First-principles data

MACE-MPA-0 (machine-learned potential) run on IrPd3Zn4 (space group P4/mmm, tetragonal) finished: Voigt–Reuss–Hill shear modulus = 42.19 GPa, Hill-averaged Young's modulus = 115.2 GPa, elastic stiffness c11 = 179.9 GPa, elastic stiffness c12 = 123.3 GPa, elastic stiffness c13 = 136.3 GPa, elastic stiffness c33 = 146.6 GPa
PET-MAD-S 1.6+D3(BJ) (machine-learned potential) run on Cu2TeI6 (space group R-3, rhombohedral) finished: frequency of the lowest Γ-point optical mode (negative values denote imaginary frequencies) = 35.79 cm^-1
r2SCAN meta-GGA run on Ti2AlC (space group R3m, rhombohedral) finished: volume per atom = 13.9 Å3/atom
Stillinger-Weber (force field) run on Cd5ZnSeS3Te2 (space group Cm, monoclinic) finished: frequency of the lowest Γ-point optical mode (negative values denote imaginary frequencies) = 67.15 cm^-1
r2SCAN meta-GGA run on Cd3STe2 (space group Imm2, orthorhombic) (remark: without LO-TO splitting) finished: ω_max(Γ) = 261 cm^-1
GGA-PBEsol run on Pd9Al2In (space group Immm, orthorhombic) finished: volume per atom = 14.8 Å3/atom
GGA-PBEsol run on MnVFe10 (space group C2/m, monoclinic) (remark: doubtful) finished: magnetization M = 1.73 μB per atom
evGW@r²SCAN run on Mg3ZnO4 (space group Cmmm), -1% biaxial strain in the (001) plane finished: calculated lowest direct bandgap = 7.213 eV
HSE06 hybrid DFT run on ZnSc2SeS3 (space group Cm) finished: calculated energy gap = 3.22 eV
GGA-PBEsol run on LuOs2Al2B (space group P4/mmm, tetragonal) (remark: doubtful) finished: volume per atom = 15.5 Å3/atom
AM05 run on hexagonal WC (space group P-6m2) finished: volume per atom = 10.2 Å3/atom [experiment: volume = 10.38 Å³/atom (300 K, diffraction)]
r2SCAN meta-GGA run on Sb2O3 (antimony trioxide) (space group P31c, trigonal) (remark: doubtful) finished: frequency of the lowest Γ-point optical mode (negative values denote imaginary frequencies) = 48.65 cm^-1